Calculated properties

Ba2CoSi2O7 (space group P-42_1m) was studied in r2SCAN+U, where its volume equals 15.3 Å³/atom. As measured, it has a volume of 14.85 Å³/atom (293 K, diffraction). Within r2SCAN+U, NiAsO4 (space group P3_121) is found to have a formation energy of -1.08 eV/atom. Cs2SrPbSn3 (space group P2_1/m) was studied in DFT-r2SCAN, where its formation energy equals -0.48 eV/atom. CoVO3F (space group Pc) was studied in r2SCAN+U, where its volume equals 10.4 Å³/atom. Within DFT-HSE06, pretulite (ScPO4) is found to have a formation energy of -3.06 eV/atom. Within r2SCAN+rVV10, KNiBr3 (space group I4/mcm) is found to have a volume of 25.6 Å³/atom. Within DFT-r2SCAN, Nd2O3 (space group R-3c) is found to have a volume of 16.7 Å³/atom. When Nd2O3 (P321) is measured, the volume is 15.35 Å³/atom (diffraction). Ba3PtI4 (space group P-3m1) was studied in rev-vdW-DF2, where its density equals 5.13 g/cm³ and its energy above competing phases equals 144 meV/atom. Within DFT-HSE06, MgTi2NbN5 (space group Cm) is found to have a theoretical least direct gap of 2.61 eV. Within r2SCAN+rVV10, cubic TlCdF3 is found to have a magnetic moment of 0.00 μB/atom. Within DFT-r2SCAN, vacancy-ordered double perovskite Rb2TeBr6 (space group Fm-3m) is found to have a magnetic moment of 0.00 μB/atom. Within DFT-r2SCAN, Li2BeIrO4 (space group P4/nmm) is found to have a formation energy of -1.65 eV/atom. Cs2NiSe6 (space group C2/m) was studied in r2SCAN+rVV10, where its density equals 4.76 g/cm³, its energy above competing phases equals 122 meV/atom and its cohesive energy equals 3.09 eV/atom. Within DFT-PBE, Hf(TeO3)2 (space group P21/c) is found to have a magnetic moment of 0.00 μB/atom. Within r2SCAN+U, MnNb2O6 (space group C2/m) is found to have a formation energy of -2.82 eV/atom. Within DFT-r2SCAN, TiNbZn (space group Cm) is found to have a formation energy of -0.08 eV/atom. Na4Al3Si3O12(O2) (space group C2) was studied in DFT-r2SCAN (remark: the magnetic order is undecided), where its largest atomic moment equals 0.32 μB and its magnetisation equals 0.03 T. Sr2MnWO6 (space group P21/c) was studied in r2SCAN+U+rVV10, where its volume equals 12.8 Å³/atom. Experimentally, it has a volume of 12.92 Å³/atom (diffraction). Within r2SCAN+rVV10, RbAgGe2S5 (space group P222_1) is found to have a density of 3.88 g/cm³, an energy above competing phases of 32 meV/atom and a cohesive energy of 3.65 eV/atom. Within DFT-r2SCAN, VMoO5 (space group P4/n) (bands: r2scan) is found to have a width of the frontier d band of 0.71 eV, a strongest hopping in the frontier d bands of 0.079 eV, a dimensions in which the strong hoppings join the ions of 2 and a spread of the frontier d orbitals' levels of 0.00 eV. Within DFT-r2SCAN, GdMgBC2 (space group C2/m) is found to have a volume of 14.0 Å³/atom. Ti3Ru4As (space group P4/mmm) was studied in DFT-r2SCAN, where its formation energy equals -0.67 eV/atom. Within DFT-r2SCAN, Mg4Pd3Bi (space group P4/mmm) is found to have a magnetic moment of 0.00 μB/atom. post-perovskite NaNiF3 was studied in r2SCAN+U, where its volume equals 11.0 Å³/atom. As measured, it has a volume of 11.26 Å³/atom (293 K, diffraction).